DFT results

crystal, space group, case, theory, remark, result, measured
AgAl, P-6m2, -, GGA-PBE, -, unit-cell parameter a 2.980 Å; c-axis length 4.405 Å; crystal density 6.608 g/cm3; avg. NN distance r_NN 2.795 Å; min. internuclear distance 2.795 Å, -
Zr2Nb3CN4, Cm, -, GGA-PBEsol, -, DOS within ~0.4 eV of E_F 0.353 states/eV per atom, -
Co2Ir2C, P4/mmm, -, GGA-PBE, doubtful: the cell and its end members may not have kept one structure, "energy of mixing ΔE_mix (reference states: Co4C and Ir4C, both in space group Pm-3m) -45.91 meV atom⁻¹", -
ordered Hf0.5Ti0.5O2, P21, "niobium substituting for titanium, 12.5% Nb doping", HSE06 hybrid DFT, -, calculated maximum gap around the Fermi energy 3.556 eV; calculated gap between the highest occupied and lowest unoccupied levels 0.436 eV; net spin magnetic moment per cell 1 Bohr magnetons; maximum site-projected spin moment 0.563 Bohr magnetons, "Hf0.5Ti0.5O2 (orthorhombic, Pbcn): optical gap 3.42 eV (film, as deposited, indirect allowed transition, XPS Hf:Ti 0.48:0.52, optical absorption)"
ZrMoSe2Te2, P3m1, -, rev-vdW-DF2, -, DOS within ~0.4 eV of E_F 0.452 states/eV per atom, -
TiO2, P6222, -, r2SCAN meta-GGA, -, mean atomic volume 20 Å³/atom, TiO2 (P42/mnm): volume 10.40 Å³/atom (diffraction)
HfZr3CN3, Pmmm, "neutral nitrogen-on-carbon antisite, vs. pure elements, 32 atoms/cell", r2SCAN+SOC, doubtful: it includes the strain energy of another functional's geometry, defect formation energy -1.5 eV, -
Pb6S5Se, P-3m1, -, GGA-PBEsol, doubtful: the gap is so narrow that the bands may be inverted, harmonic average of the effective mass of holes over crystal directions 0.095 m0, -
CeLaH4, R-3m, -, PET-OMat-S (machine-learned potential), -, elastic constant C44 24.60 GPa, -
K3Cl2Br, Immm, -, PBE+D3(BJ), -, formation energy from the elements -2.2 eV per atom, -
MoSeTe, R3m, "2D sheet, 2-layer stack", r2SCAN meta-GGA, doubtful, E_vac − E_VBM 5.6 eV, -
InGaAlP3, Imm2, -, PET-OMat-S (machine-learned potential), without LO-TO splitting, maximum zone-center phonon frequency (no LO-TO splitting) 419 cm^-1, -